Computed values

## Ni3Pt3Fe2 (space group Pmmm)
MACE-MPA-0 (machine-learned potential) results
isotropic shear modulus μ (Hill approximation): 91.40 GPa
E_VRH: 239.9 GPa

## ScLaO3 (space group C2/m)
MACE-MPA-0 (machine-learned potential) results
isotropic shear modulus μ (Hill approximation): 47.30 GPa
E_VRH: 124.2 GPa
Hill-averaged Poisson ratio: 0.314
longitudinal acoustic velocity (polycrystalline average): 5.688 km/s
S-wave velocity of the polycrystalline material: 2.965 km/s
Debye characteristic temperature from elastic data: 406.8 K

## NiIrSi (space group Amm2)
MACE-MPA-0 (machine-learned potential) results
isotropic shear modulus μ (Hill approximation): 50.06 GPa
E_VRH: 139.2 GPa

## Hf5P5O2 (space group C2/m)
SevenNet-0 (machine-learned potential) results
remark: doubtful: it relaxed to a cell whose proportions differ from the given one's by over 8%
isotropic shear modulus μ (Hill approximation): 51.45 GPa
E_VRH: 138.2 GPa
Hill-averaged Poisson ratio: 0.344
longitudinal acoustic velocity (polycrystalline average): 4.815 km/s
S-wave velocity of the polycrystalline material: 2.351 km/s
Debye characteristic temperature from elastic data: 311.7 K

## α-cristobalite GeO2
SevenNet-l3i5 (machine-learned potential) results
isotropic shear modulus μ (Hill approximation): 23.60 GPa
E_VRH: 50.25 GPa
single-crystal elastic constant C11: 45.63 GPa
single-crystal elastic constant C12: 4.12 GPa
single-crystal elastic constant C13: 8.70 GPa
single-crystal elastic constant C33: 38.79 GPa
experiment: GeO2 (amorphous): Young's modulus 43.1 GPa; GeO2 (rutile, P42/mnm): shear modulus 150.9 GPa (293 K, Hill average of single-crystal elastic constants, ultrasonic pulse)

## PdCo3Si8 (space group Pmmm)
GFN1-xTB (tight binding) results
isotropic shear modulus μ (Hill approximation): 30.39 GPa
E_VRH: 85.23 GPa

## BN (space group P-6m2), initially P-6m2
rev-vdW-DF2 results
isotropic shear modulus μ (Hill approximation): 96.32 GPa
E_VRH: 235.1 GPa
single-crystal elastic constant C11: 889.1 GPa
single-crystal elastic constant C12: 201.2 GPa
single-crystal elastic constant C13: -0.58 GPa
experiment: BN (cubic, F-43m): shear modulus 405 GPa (polycrystal, 298 K); BN (phase not stated): Young's modulus 33.9 GPa (ceramic, 296 K, hot-pressed, perpendicular orientation)

## Ge2SSe (space group R-3m)
LDA results
isotropic shear modulus μ (Hill approximation): 52.86 GPa
E_VRH: 127.7 GPa
Hill-averaged Poisson ratio: 0.208
longitudinal acoustic velocity (polycrystalline average): 5.243 km/s
S-wave velocity of the polycrystalline material: 3.184 km/s
Debye characteristic temperature from elastic data: 383.3 K

## wurtzite HgSe
PBE+D3(BJ) results
isotropic shear modulus μ (Hill approximation): 11.95 GPa
E_VRH: 33.09 GPa
energy difference ΔE with respect to the zincblende phase: 5.71 meV atom⁻¹
Hill-averaged Poisson ratio: 0.385
longitudinal acoustic velocity (polycrystalline average): 2.848 km/s
S-wave velocity of the polycrystalline material: 1.231 km/s
experiment: HgSe (F-43m): shear modulus 14.8 GPa (isotropic average of measured elastic constants), Poisson's ratio 0.361 (isotropic average of measured elastic constants)

## Ni2PdPt (space group R3m)
EAM (force field) results
isotropic shear modulus μ (Hill approximation): 58.14 GPa
E_VRH: 158.0 GPa
single-crystal elastic constant C11: 283.2 GPa
single-crystal elastic constant C12: 153.8 GPa
single-crystal elastic constant C13: 130.7 GPa
single-crystal elastic constant C33: 286.5 GPa

## AgMgP (space group P-62m)
LDA results
isotropic shear modulus μ (Hill approximation): 30.17 GPa
E_VRH: 82.02 GPa
single-crystal elastic constant C11: 162.9 GPa
single-crystal elastic constant C12: 84.10 GPa
single-crystal elastic constant C13: 58.33 GPa
single-crystal elastic constant C33: 150.9 GPa

## ZnCdTe2 (space group R3m)
PET-MAD-S 1.6 (machine-learned potential) results
isotropic shear modulus μ (Hill approximation): 18.36 GPa
E_VRH: 48.06 GPa
single-crystal elastic constant C11: 68.50 GPa
single-crystal elastic constant C12: 27.84 GPa
single-crystal elastic constant C13: 26.24 GPa
single-crystal elastic constant C33: 79.86 GPa

## SnSi5 (space group C2/m)
GFN1-xTB (tight binding) results
isotropic shear modulus μ (Hill approximation): 36.51 GPa
E_VRH: 94.55 GPa
Hill-averaged Poisson ratio: 0.295
empirical Vickers hardness estimate: 5.513 GPa
longitudinal acoustic velocity (polycrystalline average): 6.392 km/s
S-wave velocity of the polycrystalline material: 3.449 km/s

## Ga5PAs4 (space group Cm)
PET-OMat-S+D3(BJ) (machine-learned potential) results
isotropic shear modulus μ (Hill approximation): 39.92 GPa
E_VRH: 100.2 GPa
Hill-averaged Poisson ratio: 0.256
empirical Vickers hardness estimate: 6.027 GPa
longitudinal acoustic velocity (polycrystalline average): 4.909 km/s
S-wave velocity of the polycrystalline material: 2.813 km/s

## Ni3O4 spinel
PET-OMAD-S (machine-learned potential) results
isotropic shear modulus μ (Hill approximation): 24.72 GPa
E_VRH: 71.48 GPa
single-crystal elastic constant C11: 239.2 GPa
single-crystal elastic constant C12: 211.8 GPa
single-crystal elastic constant C44: 36.68 GPa

## Zn2GeP2Cl2 (space group C2)
PET-OMat-S+D3(BJ) (machine-learned potential) results
isotropic shear modulus μ (Hill approximation): 18.76 GPa
E_VRH: 46.61 GPa
Hill-averaged Poisson ratio: 0.242
longitudinal acoustic velocity (polycrystalline average): 3.909 km/s
S-wave velocity of the polycrystalline material: 2.280 km/s
Debye characteristic temperature from elastic data: 268.3 K

## Nb2MgO6 (space group P21212)
SevenNet-0+D3(BJ) (machine-learned potential) results
isotropic shear modulus μ (Hill approximation): 52.08 GPa
E_VRH: 138.8 GPa
relative energy vs. Pbcn ordering: 34.66 meV atom⁻¹
Hill-averaged Poisson ratio: 0.332
longitudinal acoustic velocity (polycrystalline average): 6.510 km/s
S-wave velocity of the polycrystalline material: 3.264 km/s

## FeTiO4 (space group C222)
PET-OMat-S (machine-learned potential) results
isotropic shear modulus μ (Hill approximation): 43.06 GPa
E_VRH: 117.3 GPa
Hill-averaged Poisson ratio: 0.362
longitudinal acoustic velocity (polycrystalline average): 7.078 km/s
S-wave velocity of the polycrystalline material: 3.289 km/s
Debye characteristic temperature from elastic data: 486.3 K

## ilmenite-type MgGeO3 (space group R-3)
PET-MAD-S 1.6+D3(BJ) (machine-learned potential) results
isotropic shear modulus μ (Hill approximation): 108.5 GPa
E_VRH: 272.5 GPa
single-crystal elastic constant C11: 381.0 GPa
single-crystal elastic constant C12: 142.3 GPa
single-crystal elastic constant C13: 84.03 GPa
single-crystal elastic constant C33: 311.1 GPa

## hexagonal diamond Si (space group P63/mmc)
PBE results
isotropic shear modulus μ (Hill approximation): 61.80 GPa
E_VRH: 150.5 GPa
relative energy (diamond lattice taken as zero): 10.81 meV atom⁻¹
Hill-averaged Poisson ratio: 0.218
empirical Vickers hardness estimate: 9.332 GPa
experiment: Si (Fd-3m): shear modulus 68.1 GPa (treated as isotropic solid), Young's modulus 170 GPa, Poisson's ratio 0.279; Si (diamond, Fd-3m): Knoop hardness 1150 kgf/mm² (300 K)

## Hf2CB (space group R-3m)
PET-OMAD-S (machine-learned potential) results
isotropic shear modulus μ (Hill approximation): 122.0 GPa
E_VRH: 303.9 GPa
single-crystal elastic constant C11: 355.9 GPa
single-crystal elastic constant C12: 120.3 GPa
single-crystal elastic constant C13: 131.2 GPa
single-crystal elastic constant C33: 316.3 GPa

## PdNi (space group P-6m2)
MACE-MPA-0 (machine-learned potential) results
isotropic shear modulus μ (Hill approximation): 65.05 GPa
E_VRH: 172.9 GPa
single-crystal elastic constant C11: 259.6 GPa
single-crystal elastic constant C12: 137.4 GPa
single-crystal elastic constant C13: 105.1 GPa
single-crystal elastic constant C33: 301.7 GPa

## Sc2GaN3 (space group Immm)
PET-MAD-S 1.6 (machine-learned potential) results
isotropic shear modulus μ (Hill approximation): 132.7 GPa
E_VRH: 328.4 GPa

## cubic AlLaO3
PBE results
isotropic shear modulus μ (Hill approximation): 129.3 GPa
E_VRH: 317.1 GPa
relative energy E_rel (reference: Imma structure): 6.97 meV atom⁻¹
Hill-averaged Poisson ratio: 0.226
longitudinal acoustic velocity (polycrystalline average): 7.544 km/s

## ZrSe2 (space group P-3m1)
LDA results
isotropic shear modulus μ (Hill approximation): 26.12 GPa
E_VRH: 63.07 GPa
single-crystal elastic constant C11: 117.5 GPa
single-crystal elastic constant C12: 23.64 GPa
single-crystal elastic constant C13: 8.82 GPa
single-crystal elastic constant C33: 44.73 GPa

## Al2Ga3InP6 (space group Pm)
SevenNet-l3i5 (machine-learned potential) results
isotropic shear modulus μ (Hill approximation): 38.79 GPa
E_VRH: 98.59 GPa
Hill-averaged Poisson ratio: 0.271
empirical Vickers hardness estimate: 5.858 GPa
longitudinal acoustic velocity (polycrystalline average): 5.854 km/s
S-wave velocity of the polycrystalline material: 3.282 km/s

## AlLuSc2O6 (space group R3)
r²SCAN results
isotropic shear modulus μ (Hill approximation): 90.03 GPa
E_VRH: 234.1 GPa
single-crystal elastic constant C11: 343.2 GPa
single-crystal elastic constant C12: 161.9 GPa
single-crystal elastic constant C13: 121.1 GPa

## GaInSb2 (space group P3m1)
PBE results
remark: doubtful
isotropic shear modulus μ (Hill approximation): 22.42 GPa
E_VRH: 56.33 GPa
single-crystal elastic constant C11: 70.00 GPa
single-crystal elastic constant C12: 25.02 GPa
single-crystal elastic constant C13: 17.79 GPa
single-crystal elastic constant C33: 85.83 GPa

## zinc-blende InSb
r²SCAN results
isotropic shear modulus μ (Hill approximation): 22.32 GPa
E_VRH: 57.04 GPa
single-crystal elastic constant C11: 62.87 GPa
single-crystal elastic constant C12: 32.79 GPa
single-crystal elastic constant C44: 29.08 GPa
Hill-averaged Poisson ratio: 0.278
experiment: shear modulus 22.1 GPa (isotropic average of measured elastic constants), Young's modulus 61.9 GPa (zincblende, isotropic polycrystal average), C11 67.2 GPa (zincblende, 298 K), C12 36.5 GPa (single crystal, 298 K, adiabatic), C44 30.2 GPa (cubic, single crystal, 298 K), Poisson's ratio 0.298 (isotropic average of measured elastic constants)

## KBa4Bi3O (space group I4/mcm)
r²SCAN+D3(BJ)-ATM results
isotropic shear modulus μ (Hill approximation): 17.83 GPa
E_VRH: 43.72 GPa
single-crystal elastic constant C11: 51.29 GPa
single-crystal elastic constant C12: 11.53 GPa
single-crystal elastic constant C13: 16.65 GPa

## TiSiO4 (space group F-43m)
SevenNet-l3i5 (machine-learned potential) results
isotropic shear modulus μ (Hill approximation): 24.26 GPa
E_VRH: 67.59 GPa
largest normal-mode wavenumber at the simulation cell's Brillouin-zone center: 1062 cm-1

## Ni8PtFe3 (space group Pmmm)
EAM (force field) results
isotropic shear modulus μ (Hill approximation): 65.45 GPa
E_VRH: 173.9 GPa
Hill-averaged Poisson ratio: 0.329
longitudinal acoustic velocity (polycrystalline average): 5.001 km/s
S-wave velocity of the polycrystalline material: 2.527 km/s
Debye characteristic temperature from elastic data: 376.6 K